DFT results

According to PET-OMat-S (machine-learned potential), purple gold (AuAl<sub>2</sub>) (-1% isotropic strain within the (111) plane) (remark: without LO-TO splitting) has a highest-frequency Γ mode without LO–TO splitting of 245 1/cm.

At the HSE level, Na<sub>2</sub>LiRhH<sub>6</sub> [P-3m1] (-0.8% isotropic strain within the (0001) plane) (remark: without LO-TO splitting) shows a highest-frequency Γ mode without LO–TO splitting of 1937 1/cm.

According to HISS, ScRhAu<sub>2</sub> [P4/mmm] (remark: without LO-TO splitting) has a highest-frequency Γ mode without LO–TO splitting of 225 1/cm.

At the GGA-PBEsol level, RbVBr6 [C2/m] (on the lattice of RbVCl6) (remark: without LO-TO splitting) shows a highest-frequency Γ mode without LO–TO splitting of 238 1/cm.

According to GGA-PBEsol, ordered In<sub>0.75</sub>Al<sub>0.25</sub>As<sub>0.75</sub>P<sub>0.25</sub> [R3m] (remark: without LO-TO splitting) has a highest-frequency Γ mode without LO–TO splitting of 416 1/cm.

According to GGA-PBEsol, Al3BP4 [Pmm2] (remark: without LO-TO splitting) has a highest-frequency Γ mode without LO–TO splitting of 645 1/cm.

According to r2SCAN+D3(BJ)-ATM, LaAsO<sub>3</sub> [R3m] (remark: without LO-TO splitting) has a highest-frequency Γ mode without LO–TO splitting of 748 1/cm.

At the HSE level, rock-salt InN [Fm-3m] (-1.5% [110] uniaxial strain) (remark: without LO-TO splitting) shows a highest-frequency Γ mode without LO–TO splitting of 307 1/cm. When InN (F-43m) is measured, the highest zone-centre phonon is 457 cm⁻¹ (film, Raman scattering).

According to r2SCAN+rVV10, NbF4 [I4/mmm] (+1% uniaxial strain along [100]) (remark: without LO-TO splitting) has a highest-frequency Γ mode without LO–TO splitting of 637 1/cm.

At the r²SCAN level, Ca<sub>2</sub>Rh<sub>3</sub>Mg [R-3m] (remark: without LO-TO splitting) shows a highest-frequency Γ mode without LO–TO splitting of 344 1/cm.

At the PET-OMat-S+D3(BJ) (machine-learned potential) level, In2Al2N3P [Cm] (+0.5% uniaxial strain along [001]) (remark: without LO-TO splitting) shows a highest-frequency Γ mode without LO–TO splitting of 678 1/cm.

At the r²SCAN level, Sr2RuGa [R3m] (+0.75% biaxial strain in the (0001) plane) (remark: without LO-TO splitting) shows a highest-frequency Γ mode without LO–TO splitting of 236 1/cm.

At the r²SCAN level, La<sub>3</sub>Ga<sub>2</sub> [I4/mmm] (+1.5% isotropic strain within the (001) plane) (remark: without LO-TO splitting) shows a highest-frequency Γ mode without LO–TO splitting of 122 1/cm.

According to r²SCAN, Au3Cu5 [Cmmm] (-1.2% biaxial strain in the (001) plane) (remark: without LO-TO splitting) has a highest-frequency Γ mode without LO–TO splitting of 212 1/cm.

At the GGA-PBEsol level, InAlMo2O8 [P-3m1] (remark: without LO-TO splitting) shows a highest-frequency Γ mode without LO–TO splitting of 992 1/cm.

At the GGA-PBEsol level, InCu<sub>3</sub>O<sub>2</sub> [R-3m] (remark: without LO-TO splitting) shows a highest-frequency Γ mode without LO–TO splitting of 610 1/cm.

According to HSE, LiMgLaPd<sub>2</sub> [I-4m2] (+1.6% [100] uniaxial strain) (remark: without LO-TO splitting) has a highest-frequency Γ mode without LO–TO splitting of 367 1/cm.

According to rVV10, H<sub>2</sub>AlBr<sub>5</sub> [P1] (remark: without LO-TO splitting) has a highest-frequency Γ mode without LO–TO splitting of 2253 1/cm.

At the optB88-vdW level, TaCr2 [Fd-3m] (+2.25% biaxial strain in the (111) plane) (remark: without LO-TO splitting) shows a highest-frequency Γ mode without LO–TO splitting of 393 1/cm.

At the PET-OMat-S (machine-learned potential) level, CdSn3S4 [P4/mmm] (on the lattice of CdSn3Se4) (remark: without LO-TO splitting) shows a highest-frequency Γ mode without LO–TO splitting of 214 1/cm.

According to HSE, Pt<sub>6</sub>ZnSb [Fm-3m] (remark: without LO-TO splitting) has a highest-frequency Γ mode without LO–TO splitting of 197 1/cm.

According to HSE, full-Heusler VRu<sub>2</sub>Si (external pressure of 10 GPa) (remark: not the ground state; without LO-TO splitting) has a highest-frequency Γ mode without LO–TO splitting of 320 1/cm.

At the rigid-ion Morse (force field) level, rutile GeO<sub>2</sub> (+4.5% shear deformation between [001] and [110]) (remark: without LO-TO splitting) shows a highest-frequency Γ mode without LO–TO splitting of 979 1/cm. Measurements on unstrained GeO2 (rutile, P42/mnm) find a highest zone-centre phonon of 870 cm⁻¹ (single crystal, nonpolarized backscattering Raman).

At the PET-MAD-S 1.6 (machine-learned potential) level, delafossite CuInO2 [R-3m] (+2.4% shear strain between [11-20] and [1-100]) (remark: without LO-TO splitting) shows a highest-frequency Γ mode without LO–TO splitting of 660 1/cm. As measured, unstrained CuInO2 (3-layer polytype, R-3m) has a highest zone-centre phonon of 678 cm⁻¹ (powder, Raman).

According to LDA, CsCuC<sub>2</sub> [P4/mmm] (remark: without LO-TO splitting) has a highest-frequency Γ mode without LO–TO splitting of 1997 1/cm. Experimentally, CsCuC2 (P42/mmc) has a highest zone-centre phonon of 1945 cm⁻¹ (powder, Raman).

According to SevenNet-0 (machine-learned potential), BaNi<sub>2</sub>Ga<sub>2</sub> [I4/mmm] (remark: without LO-TO splitting) has a highest-frequency Γ mode without LO–TO splitting of 160 1/cm.

At the HISS level, MgCd2S2Te [P3m1] (remark: without LO-TO splitting) shows a highest-frequency Γ mode without LO–TO splitting of 316 1/cm.

According to HSE, TlMgAlCl<sub>6</sub> [P312] (remark: without LO-TO splitting) has a highest-frequency Γ mode without LO–TO splitting of 379 1/cm.

According to SevenNet-0 (machine-learned potential), V<sub>3</sub>CN<sub>2</sub> [Ima2] (remark: without LO-TO splitting) has a highest-frequency Γ mode without LO–TO splitting of 723 1/cm.

At the Stillinger-Weber (force field) level, ordered Cd<sub>0.6</sub>Zn<sub>0.4</sub>Te [R3m] (uniaxial ε_[11-20] = +3%, ε<sub>⊥</sub> = 0) (remark: without LO-TO splitting) shows a highest-frequency Γ mode without LO–TO splitting of 258 1/cm.

According to BEEF-vdW, Fe3Ge [Pm-3m] (remark: without LO-TO splitting) has a highest-frequency Γ mode without LO–TO splitting of 276 1/cm.

According to LDA, Be<sub>2</sub>Nb [P6/mmm] (remark: without LO-TO splitting) has a highest-frequency Γ mode without LO–TO splitting of 723 1/cm.